| Formula | Space group | Method | Remark | Result | expt. |
|---|---|---|---|---|---|
| Ag1 Al2 Cu1 Se2 Te2 | P1 | PET-OMat-S (machine-learned potential) | without LO-TO splitting | highest phonon wavenumber at q = 0 (without LO–TO splitting) 335 cm⁻¹ | - |
| Pb1 Se6 Ti1 Zr1 | R3 | PET-OMat-S (machine-learned potential) | doubtful: it includes the strain energy of another functional's geometry | formation energy -0.79 eV per atom | - |
| h-magnesium oxide | P6_3/mmc | DFT (r2SCAN) | - | volume per atom 10.9 Å³/atom | MgO (Fm-3m): volume 9.34 Å³/atom (diffraction) |
| Al3 N3 O4 Si2 | I-4m2 | hybrid DFT (HSE06) | - | formation energy -1.27 eV per atom | - |